First-principles data

At the mBEEF level, Nb2Se5 (Pmmn) (remark: doubtful: it includes the strain energy of another functional's geometry) shows an enthalpy of formation of -0.5 eV per atom.
At the PET-OMat-S (machine-learned potential) level, Pb5SiSn2 (No. 25) shows an enthalpy of formation of 0.3 eV per atom.
At the GAM level, BaCuO6Te (No. 149) shows an enthalpy of formation of -1.0 eV per atom.
At the PET-OMat-S (machine-learned potential) level, SiU3 (No. 139) (initial space group Fmmm, No. 69) shows an enthalpy of formation of -0.3 eV per atom. When SiU3 (I4/mcm) is measured, the formation enthalpy is -100 kJ/mol (fluorine bomb calorimetry).